[HSE06 hybrid DFT] RbInMo2O8 [P-3m1]: theoretical maximum gap around the Fermi energy = 5.707 eV, theoretical energy gap between occupied and unoccupied states = 5.707 eV
[r²SCAN+rVV10] BaSrGa₄O₈ [No. 44], Ga-site Zn, 1/8 substitution: theoretical maximum gap around the Fermi energy = 3.227 eV, theoretical energy gap between occupied and unoccupied states = 0.271 eV
[HSEsol] Sc₃InAl₂N₆ [No. 8], neutral Al-on-Sc antisite defect (site 3 of 3), simulation box of 36 atoms: theoretical maximum gap around the Fermi energy = 2.550 eV, theoretical energy gap between occupied and unoccupied states = 2.550 eV
[HSE06 hybrid DFT] In₅GaP₃As₃ [No. 6], In-site Al (site 2 of 5), 1/10 substitution: theoretical maximum gap around the Fermi energy = 1.047 eV, theoretical energy gap between occupied and unoccupied states = 1.047 eV
[vdW-DF3-opt1] W₂SSe₃ [No. 25], Se-site P (site 1 of 3), 1/12 substitution: theoretical maximum gap around the Fermi energy = 0.536 eV, theoretical energy gap between occupied and unoccupied states = 0.000 eV
[HSE06 hybrid DFT] ZrTaN₃ [No. 62], Ta-site Ge, 1/8 substitution: theoretical maximum gap around the Fermi energy = 0.509 eV, theoretical energy gap between occupied and unoccupied states = 0.509 eV, total magnetic moment per cell = 1 μ_B, largest local magnetic moment (spin contribution) = 0.647 μ_B
[HSE06 hybrid DFT] AgCd₂AlSe₄ [No. 121], neutral Al-site vacancy, simulation box of 32 atoms (remark: doubtful: the run may have ended in a false, metastable or unconverged electronic or spin state): theoretical maximum gap around the Fermi energy = 1.603 eV
[r2SCAN meta-GGA] ilmenite-type LN [No. 148], Li-site B, 12.5% B substitution: theoretical maximum gap around the Fermi energy = 3.850 eV, theoretical energy gap between occupied and unoccupied states = 0.216 eV; vs measured: undoped LiNbO3 (R3c): band gap 3.88 eV (UV absorption edge)
[HSEsol] yttrium orthovanadate [No. 63]: theoretical maximum gap around the Fermi energy = 4.989 eV, theoretical energy gap between occupied and unoccupied states = 4.989 eV; vs measured: YVO4 (I41/amd): band gap 3.5 eV (host of activated phosphor)
[HSE06+D3(BJ)] ZrSn₃S₈ [No. 156], Sn-site In (site 1 of 3), 1/9 substitution: theoretical maximum gap around the Fermi energy = 1.631 eV, theoretical energy gap between occupied and unoccupied states = 0.000 eV, total magnetic moment per cell = 1 μ_B, largest local magnetic moment (spin contribution) = 0.113 μ_B
[HSE06 hybrid DFT] NaMnSi₂O₆ pyroxene, neutral O-site vacancy (site 1 of 3), simulation box of 40 atoms: theoretical maximum gap around the Fermi energy = 2.096 eV, theoretical energy gap between occupied and unoccupied states = 2.096 eV, total magnetic moment per cell = 16 μ_B, largest local magnetic moment (spin contribution) = 4.137 μ_B
[DD-RSH-CAM] RbTlS2O8 [R32] (remark: doubtful): theoretical maximum gap around the Fermi energy = 6.314 eV
[SOGGA] LiLuNiGe [No. 216], Li-site Mg, 1/8 substitution (remark: doubtful): theoretical maximum gap around the Fermi energy = 0.352 eV
[HSE06 hybrid DFT] Cs₂NiCl₅ [No. 107], neutral Cs-site vacancy, simulation box of 32 atoms (remark: doubtful: the run may have ended in a false, metastable or unconverged electronic or spin state): theoretical maximum gap around the Fermi energy = 1.500 eV, theoretical energy gap between occupied and unoccupied states = 0.000 eV, largest local magnetic moment (spin contribution) = 0.977 μ_B
[r²SCAN+D4] Cd₂ZnO₃ [No. 44], O-site S (next to 3 Cd and 1 Zn), 16.7% S substitution: theoretical maximum gap around the Fermi energy = 0.395 eV, theoretical energy gap between occupied and unoccupied states = 0.395 eV
[HSEsol] ScInN₂ [No. 15], N-site Si (next to 3 In and 3 Sc), 1/16 substitution: theoretical maximum gap around the Fermi energy = 0.408 eV, theoretical energy gap between occupied and unoccupied states = 0.000 eV
[r²SCAN+SOC] zinc-blende magnesium selenide [No. 216]: theoretical maximum gap around the Fermi energy = 3.179 eV, theoretical energy gap between occupied and unoccupied states = 3.179 eV; vs measured: band gap 4.05 eV (zinc blende, 300 K)
[r2SCAN meta-GGA] InGa₃Al₂As₆ [No. 6], neutral As-on-Ga antisite defect (site 1 of 3), simulation box of 48 atoms: theoretical maximum gap around the Fermi energy = 0.633 eV, theoretical energy gap between occupied and unoccupied states = 0.633 eV
[HISS] Sn₅S₆Se₄ [No. 164]: theoretical maximum gap around the Fermi energy = 1.402 eV, theoretical energy gap between occupied and unoccupied states = 1.402 eV; vs measured: SnS1.2Se0.8 (alloy, P-3m1): band gap 1.71 eV (300 K, piezoreflectance)
[DFT-LDA] lead squarate [No. 141]: theoretical maximum gap around the Fermi energy = 3.156 eV, theoretical energy gap between occupied and unoccupied states = 3.156 eV
[LAK] ScInAl₆N₈ [No. 12]: theoretical maximum gap around the Fermi energy = 2.542 eV, theoretical energy gap between occupied and unoccupied states = 2.542 eV
[HSE06 hybrid DFT] rubidium metaphosphate [No. 14], Rb-site Cs, 1/8 substitution: theoretical maximum gap around the Fermi energy = 6.974 eV, theoretical energy gap between occupied and unoccupied states = 6.974 eV
[r²SCAN+D4] LiLuC₂O₆ [No. 148], Li-site Zn, 1/4 substitution: theoretical maximum gap around the Fermi energy = 4.885 eV, theoretical energy gap between occupied and unoccupied states = 0.000 eV
[DFT-LDA] Na₅BrI₄ [No. 139], I-site Te (site 2 of 2), 1/12 substitution: theoretical maximum gap around the Fermi energy = 2.560 eV, theoretical energy gap between occupied and unoccupied states = 0.000 eV
[HSE06 hybrid DFT] MnGeCl₄ [No. 12]: theoretical maximum gap around the Fermi energy = 3.991 eV, theoretical energy gap between occupied and unoccupied states = 3.991 eV, largest local magnetic moment (spin contribution) = 4.613 μ_B
[HSE06 hybrid DFT] BGO [No. 220]: theoretical maximum gap around the Fermi energy = 4.958 eV, theoretical energy gap between occupied and unoccupied states = 4.958 eV; vs measured: band gap 4.1 eV (eulytite, 298 K, approximate)
[M05-2X] silver aluminium telluride [No. 122]: theoretical maximum gap around the Fermi energy = 4.410 eV, theoretical energy gap between occupied and unoccupied states = 4.410 eV; vs measured: band gap 2.35 eV
[optB88-vdW] K₂AuSb [No. 63]: theoretical maximum gap around the Fermi energy = 0.974 eV, theoretical energy gap between occupied and unoccupied states = 0.974 eV
[DD-PBE0] TiTa₃O₆ [No. 148], O-site Cl (4-fold site), 1/24 substitution (remark: doubtful: a hybrid seldom loses a moment, so this one has probably kept a false state from its start): theoretical maximum gap around the Fermi energy = 0.696 eV, theoretical energy gap between occupied and unoccupied states = 0.000 eV, total magnetic moment per cell = 0.000 μ_B, largest local magnetic moment (spin contribution) = 0.126 μ_B
[ωB97X] pyrite-type magnesium peroxide: theoretical maximum gap around the Fermi energy = 11.96 eV, theoretical energy gap between occupied and unoccupied states = 11.96 eV; vs measured: MgO2 (Pa-3): optical gap 4.41 eV (nanostructure, UV-Vis absorption)
[HSE06 hybrid DFT] TiSn₃S₆Se₂ [No. 166], Se-site Cl, 1/4 substitution: theoretical maximum gap around the Fermi energy = 1.096 eV, theoretical energy gap between occupied and unoccupied states = 0.000 eV
[B3LYP] Cs₃ZnH₅ [No. 140]: theoretical maximum gap around the Fermi energy = 4.344 eV, theoretical energy gap between occupied and unoccupied states = 4.344 eV